Q: What does r²SCAN+rVV10 give for SnMnCu2Te4 (I-42m, tetragonal)?
A: The E_form is -0.24 eV atom⁻¹.

Q: What does r2SCAN give for the (101) facet of Bi8K2Se13 (C2/m, monoclinic) (remark: may be polar)?
A: The surface energy γ is 0.32 J/m2.

Q: What does r2SCAN give for Zn2Sc (P6_3/mmc, hexagonal)?
A: The crystal density is 5.89 g/cm^3, the formation energy with respect to competing phases is 18 meV per atom, the cohesive energy is 2.71 eV atom⁻¹ and the D(EF) is 0.75 per eV per atom.

Task: estimate the r2SCAN result for Ti2ScN3 (P-3m1, trigonal).
Answer: calculated band-gap energy 0.00 eV

Task: estimate the r2SCAN result for the (331) facet of AgPdTb2 (Fm-3m, cubic).
Answer: surface energy γ 1.12 J/m2

Task: estimate the r2SCAN result for Ag2TeO4 (C2/c, monoclinic).
Answer: crystal density 7.08 g/cm^3, formation energy with respect to competing phases -16 meV per atom and cohesive energy 3.45 eV atom⁻¹

Q: What does r2SCAN give for AlInZnTe4 (I-4, tetragonal)?
A: The total magnetic moment per atom is 0.00 Bohr magnetons per atom.

Task: estimate the r2SCAN result for the (131) facet of Bi2TeO6 (Cmce, orthorhombic) (remark: with the NH3 split).
Answer: adsorption energy for NH3 bound to a cationic metal or metalloid centre -1.90 eV

Q: What does r2SCAN give for the (111) surface of SnGe2Si (I-42d) (remark: may be polar)?
A: The surface energy γ is 1.13 J/m2.

Q: What does derived from HSE06, and from the study of doping limits (r²SCAN, against HSE06's band edges) give for ZnCu2SiSeS3 (Cm, monoclinic)?
A: The energy difference between the n-type and p-type doping limits is 0.64 eV.

Q: What does HSE06 give for Pb8Ti7VO24 (Pm-3m)?
A: The mean atomic volume is 12.0 A^3/atom.

Task: estimate the r2SCAN result for the (211) surface of inverse trirutile Cr2WO6 (P42/mnm).
Answer: surface energy γ 1.49 J/m2

Q: What does r2SCAN give for V2CuC (P63/mmc)?
A: The shear modulus G is 61 GPa and the Young's modulus (Y) is 166 GPa.

Task: estimate the r²SCAN+rVV10 result for La5Sb4Te (Immm, orthorhombic).
Answer: E_form -1.62 eV atom⁻¹

Q: What does r2SCAN give for Ti2CSe (P6_3/mmc, hexagonal)?
A: The calculated band-gap energy is 0.00 eV.

Q: What does r2SCAN give for RuLa5Te4 (C2/m, monoclinic)?
A: The E_form is -1.53 eV atom⁻¹.

Q: What does r2SCAN give for the (211) surface of W2Mo3Si3 (Ibam)?
A: The WF is 4.59 eV.

Task: estimate the HSE06 result for Zn4Cu2Sr9O14 (C2/m, monoclinic).
Answer: mean atomic volume 15.4 A^3/atom
When it is measured, the volume is 15.44 Å³/atom (diffraction).

Task: estimate the r2SCAN result for the (10-1) facet of V6Li3O16 (Pm, monoclinic).
Answer: non-dissociative H2 adsorption energy with the r2SCAN functional -0.12 eV

Q: What does r²SCAN+rVV10 give for Sc2S (P-3m1, trigonal)?
A: The crystal density is 3.29 g/cm^3, the cohesive energy is 5.26 eV atom⁻¹ and the D(EF) is 0.556 per eV per atom.

Q: What does r2SCAN give for the (10-1) facet of Zn8CdCa7O16 (Cm, monoclinic)?
A: The surface energy γ is 1.03 J/m2.

Task: estimate the BEEF-vdW, on RPBE's structures result for the (110) facet of SnAuCa2 (P4/mmm, tetragonal).
Answer: adsorption energy ΔE_H calculated with the BEEF-vdW functional -0.23 eV, BEEF-vdW adsorption energy of CO -0.53 eV and BEEF-vdW adsorption energy of H relative to that of CO 0.30 eV

Q: What does r2SCAN give for NbMg2N3 (P2_1/c, monoclinic)?
A: The shear modulus G is 133 GPa and the Young's modulus (Y) is 316 GPa.

Q: What does r2SCAN give for NbTiLiO5 (Pnma, orthorhombic)?
A: The E_form is -2.97 eV atom⁻¹.

Task: estimate the the study of doping limits (r²SCAN+rVV10, against HSE06's band edges) result for GeSb2Se4 (R-3m, rhombohedral).
Answer: n-type Fermi-level pinning position below the conduction band edge 0.41 eV and p-type pinning level E_pin − E_VBM 0.01 eV

Task: estimate the r²SCAN+rVV10 result for TaCuO3 (C2/m, monoclinic).
Answer: total magnetic moment per atom 0.00 Bohr magnetons per atom

Task: estimate the r2SCAN result for the (110) facet of GaMg2AgSe4 (I-42m, tetragonal).
Answer: semilocal ionization energy 6.16 eV and CBM depth below vacuum (semi-local functional) 4.15 eV

Task: estimate the r²SCAN, against HSE06's band edges result for interstitial H in FeGeSi30 (P1).
Answer: EC − ED 1.02 eV, deepest defect level measured from the nearest band edge 0.30 eV, acceptor level above the VBM 0.92 eV and formation energy of H_i⁺ at the VBM 0.43 eV

Q: What does r²SCAN, for its lowest face give for 3R-Co7Gd2?
A: The surface energy is 1.46 J/m2 and the workfunction ϕ is 2.74 eV.

Task: estimate the r2SCAN result for MoIn6O12 (R-3, rhombohedral).
Answer: crystal density 6.94 g/cm^3, formation energy with respect to competing phases 32 meV per atom and cohesive energy 4.72 eV atom⁻¹

Task: estimate the HSE06+D3 result for Al4CdSb4S (R3m, rhombohedral).
Answer: mean atomic volume 27.4 A^3/atom

Task: estimate the r2SCAN result for the (110) facet of Ti3Hf2Si4 (P4_12_12, tetragonal).
Answer: WF 3.69 eV